Simulation summary

At the DFT (r2SCAN) level, cubic KCdF3 (space group Pm-3m) shows a volume of 17 Å³/atom. Measurements on KCdF3 (Pnma) find a volume of 16.13 Å³/atom (diffraction). At the LDA+U level, delafossite CoPtO2 shows a density of states within about 0.4 eV of the Fermi level of 0.144 states/eV per atom. According to DFT (r2SCAN), PbCsI2Cl (space group P4/mmm) has a density of 4.540 g/cm³, a mean distance to the nearest neighbour of 3.258 Å, a lattice constant a of 6.386 Å, a lattice constant c of 5.644 Å, a mean distance from Cl to its 2 nearest neighbours of 2.822 Å and a mean distance from I to its 2 nearest neighbours of 3.193 Å. According to PBE+D3(BJ), neutral vanadium on the tungsten site (site 2 of 3) in VW3S8 (space group Pmm2) (24-atom cell) (remark: doubtful) has a density of states within about 0.4 eV of the Fermi level of 0.354 states/eV per atom. At the DFT-PBE level, a neutral Si vacancy (site 3 of 4) in TiNbSi4 (space group Amm2) (30-atom cell) shows a density of states within about 0.4 eV of the Fermi level of 0.334 states/eV per atom. According to r²SCAN+rVV10, indium-site tin in InPd2La (space group P6_3/mmc) (1 in 8) (remark: doubtful: it includes the strain energy of another functional's geometry) has a substitution energy of -0.2 eV. At the DFT (r2SCAN) level, NiPdSi2 (space group Pmn2_1) shows a lattice constant a of 3.385 Å, a lattice constant b of 5.391 Å and a lattice constant c of 5.882 Å. At the DFT (r2SCAN) level, nitrogen-site oxygen in NbN (space group P-3m1) (1 in 18) shows a density of states within about 0.4 eV of the Fermi level of 0.315 states/eV per atom. According to SCAN, the (11-20) surface of Ge2SiC (space group P3m1) (7.2 Å film) (remark: doubtful: it includes the strain energy of another functional's geometry) has a surface energy of 0.8 J/m2. At the PET-OMat-S (machine-learned potential) level, the (10-10) surface of α-Ti (space group P63/mmc) (10.2 Å film) shows a surface energy of 1.8 J/m2. Experiment gives Ti (P63/mmc) a mean surface energy of 1.7 J/m². At the DFT-PBEsol level, the (11-20) surface of NiLiOS (space group P3m1) (4.5 Å film) shows a surface energy of 0.9 J/m2. According to DFT-PBE, MoGeSi (space group I4mm) has a density of states within about 0.2 eV of the Fermi level of 0.136 states/eV per atom, a shear modulus (Hill average) of 148.9 GPa, a Young's modulus (Hill average) of 350.4 GPa, an elastic constant C11 of 337.8 GPa, an elastic constant C12 of 111.4 GPa and an elastic constant C13 of 85.39 GPa. At the EAM (force field) level, CoNi2Al2 (space group Imm2) (remark: doubtful: it relaxed to a cell whose proportions differ from the given one's by over 8%) shows a bulk modulus of 178 GPa. At the DFT (LDA) level, a neutral missing zinc atom in ordered Cd0.5Zn0.5S (space group P3m1) (36-atom cell) (remark: doubtful: the moment doesn't fit the electron count, so bands are partly filled on this k-mesh) shows a theoretical widest gap near the Fermi level of 1.455 eV and a theoretical gap between filled and empty levels of 0.000 eV. At the DFT-PBE level, a neutral missing titanium atom in A15 IrTi3 (32-atom cell, Ti-rich) shows a formation energy of 2.2 eV. At the SevenNet-0 (machine-learned potential) level, MnMg2B6 (space group C2/m) (remark: without LO-TO splitting) shows a highest zone-center phonon of 902 cm-1.